{"compound": "Si2CGe", "space_group": "P-4m2", "method": "r2SCAN", "density of states at the Fermi level [states/eV per atom]": 0.097}
{"compound": "Cd2MgTe3", "space_group": "I-4m2", "method": "PBEsol", "theoretical band gap [eV]": 1.2}
{"compound": "Ce3ZrO8", "space_group": "P4/mmm", "system": "initial space group P-4m2", "method": "PBEsol", "volume [Å³ per atom]": 13}
{"compound": "Sr2HfTiO6", "space_group": "I4/m", "method": "PBEsol", "remark": "without LO-TO splitting", "top optical phonon [cm⁻¹]": 817}
{"compound": "GaAlP2", "space_group": "R3m", "system": "+3% uniaxial strain along [1-100]", "method": "PET-OMAD-S (machine-learned potential)", "volume [Å³ per atom]": 21}
{"compound": "Al2GaP3", "space_group": "Cc", "method": "PET-OMat-S (machine-learned potential)", "volume [Å³ per atom]": 21}
{"compound": "Al2SeS", "space_group": "P-6m2", "method": "LDA", "elastic constant C13 [GPa]": 10.36, "elastic constant C33 [GPa]": 36.89, "elastic constant C44 [GPa]": 8.08, "Poisson's ratio (Hill average)": 0.256}
{"compound": "Mg2CdZnO4", "space_group": "P4/mmm", "system": "-2% strain applied along the [110] axis", "method": "HSE06@PBE", "theoretical band gap [eV]": 1.7}
{"compound": "Hf3MoN2", "space_group": "Amm2", "method": "PBEsol", "energy of formation [eV per atom]": -1.2}
{"compound": "AlN", "space_group": "F-43m", "system": "at 3 GPa", "method": "optB88-vdW", "volume [Å³ per atom]": 11, "measured": "AlN (P63mc) at ambient pressure: volume = 10.43 Å³/atom (diffraction)"}
{"compound": "MoSSe", "space_group": "P63mc", "method": "HSE06@PBE", "theoretical band gap [eV]": 1.1, "measured": "MoSSe (P3m1): optical gap = 1.78 eV (film, 1 layer, 0 K, photoluminescence of the neutral exciton)"}
{"compound": "K3Re2OBr10", "space_group": "I4/mmm", "method": "PBEsol", "volume [Å³ per atom]": 30}
{"compound": "Cd3Se2Te", "space_group": "Immm", "method": "PBEsol", "density of states within about 0.2 eV of the Fermi level [states/eV per atom]": 0.257}
{"compound": "FeNi3B2", "space_group": "Fmm2", "system": "-0.75% (100) biaxial strain", "method": "PBE", "volume [Å³ per atom]": 9}
{"compound": "B2 MnNi", "space_group": "Pm-3m", "system": "same cell size and shape as MnZn", "method": "PBE+SOC", "net moment [μB per atom]": 2.2}
{"compound": "CsRbSn2Br6", "space_group": "P4/mmm", "method": "HSE06@PBE", "theoretical band gap [eV]": 1.1}
{"compound": "Li3Al2", "space_group": "R-3m", "method": "PBE", "theoretical band gap [eV]": 0.0}
{"compound": "AuNiSe2", "space_group": "Amm2", "system": "external pressure of 4.5 GPa", "method": "PBEsol", "volume [Å³ per atom]": 19}
{"compound": "HfNbC2", "space_group": "P4/mmm", "method": "PBE+rVV10L", "density of states within about 0.2 eV of the Fermi level [states/eV per atom]": 0.306, "mean Fermi velocity [10⁵ m/s]": 6.936}
{"compound": "HfZrNi2Si4", "space_group": "Pm", "method": "PET-OMat-S (machine-learned potential)", "volume [Å³ per atom]": 14}
{"compound": "Ag2NiMo2O8", "space_group": "P-1", "method": "PBE+U", "largest spin moment on one atom [μB]": 1.810}
{"compound": "Pb2ZrSnO6", "space_group": "P4mm", "method": "revPBE", "theoretical band gap [eV]": 2.3}
{"compound": "SrCuPt", "space_group": "Imma", "method": "PBEsol", "density [g/cm³]": 10.30, "mean distance to the nearest neighbour [Å]": 2.820, "lattice constant a [Å]": 5.266, "lattice constant b [Å]": 5.605, "lattice constant c [Å]": 7.564, "mean distance from the Cu site to its 6 nearest neighbours [Å]": 2.675}
{"compound": "Sn2GeSi3N8", "space_group": "C2", "method": "PBE", "mean electron mass [electron masses]": 0.27}